Task: estimate the PBEsol result for MnPtNi2 (space group R-3m, #166) (remark: not the ground state).
Answer: crystal density 12.44 g/cm3, mean distance to the closest neighbouring atom 2.485 Å, lattice constant a 2.638 Å, c-axis length 24.42 Å and mean distance between the manganese site and the 12 closest atoms 2.536 Å

Task: estimate the mBJ result for YScIn2N4 (space group Pmm2, #25) (+1.6% [100] uniaxial strain, lateral dimensions fixed).
Answer: theoretical bandgap energy 2.1 eV

Task: estimate the PBE result for CaIn2Se4 (space group I-42m, #121).
Answer: ΔEf -0.9 eV atom⁻¹

Q: What does optB88-vdW give for Ni6SbS2 (space group I4mm, #107)?
A: The DOS near EF (about ±0.2 eV) is 0.870 states/eV per atom.

Q: What does SCAN give for zinc-blende SiSn?
A: The electron effective mass m* is 0.14 m0.

Q: What does PBEsol give for cubic perovskite cesium cadmium fluoride (space group Pm-3m, #221) ((111)-plane biaxial strain: +3%)?
A: The strain energy is 7.896 meV/atom and the average in-plane stress (tensile positive) is 2.543 GPa.

Q: What does PBEsol give for CoCuAl2 (space group P4/mmm, #123) (+3% [001] uniaxial strain)?
A: The DOS near EF (about ±0.2 eV) is 0.493 states/eV per atom, the mean carrier speed at the Fermi energy is 4.316 10⁵ m/s and the largest single-site spin moment (m_max) is 0.000 μB.

Task: estimate the PBE+D3(BJ) result for CdI2-type vanadium ditelluride (+3% [0001] uniaxial strain).
Answer: lattice constant a 3.548 Å, c-axis length 6.520 Å, crystal density 7.152 g/cm3, mean distance to the closest neighbouring atom 2.677 Å, minimum first-shell distance around Te 2.677 Å and maximum first-shell bond length around tellurium 2.677 Å
Experimentally, unstrained VTe2 (CdI2 type, P-3m1) has a = 3.689, c = 6.405 Å.

Task: estimate the PBEsol result for β-nickel monoaluminide (-2% [111] uniaxial strain).
Answer: mean atomic volume 12 A^3/atom
In experiments on unstrained NiAl (Pm-3m), the volume is 11.96 Å³/atom (diffraction).

Task: estimate the MACE-MPA-0 (machine-learned potential) result for Co2NiCu (space group I4/mmm, #139).
Answer: bulk modulus 190 GPa

Task: estimate the revPBE+D3(BJ) result for SrMgSeTe (space group R3m).
Answer: bulk modulus 49 GPa

Task: estimate the PBE result for Mn6RuPdN2 (space group P4/mmm) (+0.75% biaxial strain in the (001) plane) (remark: doubtful).
Answer: (001) out-of-plane strain -0.415 %

Task: estimate the PBEsol result for Sc4C3 (space group R-3m, #166).
Answer: mean atomic volume 16 A^3/atom

Task: estimate the PET-OMat-S (machine-learned potential) result for Cr3Pb (space group Pm-3n, #223).
Answer: mean atomic volume 14 A^3/atom

Task: estimate the r²SCAN result for YRh2Si2 (space group I4/mmm, #139) (pressure: 2 GPa) (remark: without LO-TO splitting).
Answer: highest phonon wavenumber at q = 0 (without LO–TO splitting) 457 cm⁻¹

Q: What does LDA give for Ti2MoNbRu4 (space group Pmmm) (-3.6% biaxial strain in the (100) plane)?
A: The DOS near EF (about ±0.2 eV) is 0.945 states/eV per atom.